Calculated properties

rock-salt VC by GFN1-xTB (tight binding) → average volume per atom 8.8 A^3/atom; vs measured: volume = 9.14 Å³/atom (diffraction)
LaLu2Co2B2O3 in I4/mmm, tetragonal by PBEsol → average volume per atom 12.1 A^3/atom
IrCoPbO6 in P-31c, trigonal by PBEsol → average volume per atom 12.1 A^3/atom
L12 TiPd3 in Pm-3m, cubic, -2.4% uniaxial strain along [111] by rMS-RPBEl → average volume per atom 14.6 A^3/atom; vs measured: unstrained TiPd3 (Pm-3m): volume = 13.94 Å³/atom (diffraction)